orthorhombic copper metagermanate, -1.5% uniaxial strain along [010] by PBEsol+D3(BJ) (remark: not the ground state) -> calculated energy gap 0.0 eV; vs experiment: unstrained CuGeO3 (Pmma): optical gap = 3.5 eV (roughly, at an unstated temperature, from the absorption edge)
cubic nickel mononitride (NiN) (space group F-43m, #216), on the lattice of MnN by HSE06 hybrid DFT -> calculated energy gap 0.0 eV
monoclinic C2ZnN2S2 (space group P2_1/c, #14) by HSE12s -> calculated energy gap 3.9 eV
orthorhombic Nb5Ag (space group Cmmm, #65), -3% uniaxial strain along [100] by HSEsol -> calculated energy gap 0.0 eV
rhombohedral AgTaCl6 (space group R-3, #148) by RS-DDH+SOC -> calculated energy gap 4.1 eV
BaCd2C3N6 (space group C2/m) by DFT-LDA -> calculated energy gap 2.3 eV
tetragonal ZrRh2Au (space group P4/mmm, #123), on the lattice of ZrRh2Cu by r2SCAN meta-GGA -> calculated energy gap 0.0 eV
trigonal germanium(II) iodide (GeI2) (space group P3m1, #156) by evGW0@r²SCAN -> calculated energy gap 3.0 eV; vs experiment: GeI2 (P-3m1): band gap = 2.59 eV (optical measurement)
SbP3O4F4 (space group P1) by RS-DDH -> calculated energy gap 5.9 eV
rhombohedral ordered Sc0.25Al0.75N (space group R3m, #160), +1.5% biaxial strain in the (0001) plane, other dimensions held by HSE06 hybrid DFT -> calculated energy gap 4.2 eV
tetragonal LiSr2AgO4 (space group P4/mmm, #123), +3% uniaxial strain along [001], other dimensions held by DFT (PBEsol) -> calculated energy gap 0.7 eV
cubic barium aluminum tantalate (Ba2AlTaO6) (space group Fm-3m, #225), at 10 GPa by evGW0@PBEsol -> calculated energy gap 5.6 eV
orthorhombic ordered In0.5Al0.5 (space group Cmcm, #63) by GAM -> calculated energy gap 0.0 eV
rhombohedral ordered In0.6Ga0.4P (space group R3m, #160) by HSE06 hybrid DFT -> calculated energy gap 1.4 eV
tetragonal BaSr2Mg (space group P4/mmm, #123), on the lattice of BaSr2Zn by DFT (PBEsol) -> calculated energy gap 0.0 eV
SrPb3S4 (space group R-3m), -1% uniaxial strain along [1-100] by r2SCAN meta-GGA -> calculated energy gap 1.3 eV
orthorhombic Ag3Al5 (space group Pmm2, #25) by r2SCAN meta-GGA -> calculated energy gap 0.0 eV
tetragonal AgCdPO4 (space group I-4, #82), on the lattice of NaCdPO4 by GW (G0W0 from r²SCAN) -> calculated energy gap 3.8 eV
orthorhombic La2NiZn (space group Amm2, #38), -1.5% biaxial strain in the (001) plane by HSE06 hybrid DFT -> calculated energy gap 0.0 eV
tetragonal LiZnNO4 (space group I-4, #82) by M06 -> calculated energy gap 6.9 eV
tetragonal Lu4CS3 (space group I4/mmm, #139) by optB86b-vdW -> calculated energy gap 0.0 eV
tetragonal MgPd4Zn2Ga (space group P4/mmm, #123) by HSE06 hybrid DFT -> calculated energy gap 0.0 eV
rhombohedral Ba3Lu4O9 (space group R3, #146) by r²SCAN0 -> calculated energy gap 6.1 eV; vs experiment: band gap = 5.64 eV (powder, diffuse reflectance)
tetragonal BaAgO2 (space group P4/mmm, #123) by DFT-LDA -> calculated energy gap 0.0 eV